Calculations on NaNbO3 (Fddd) with DFT-r2SCAN yield a volume of 13 Å^3/atom. Experimentally, NaNbO3 (Pbcm) has a volume of 11.88 Å³/atom (diffraction).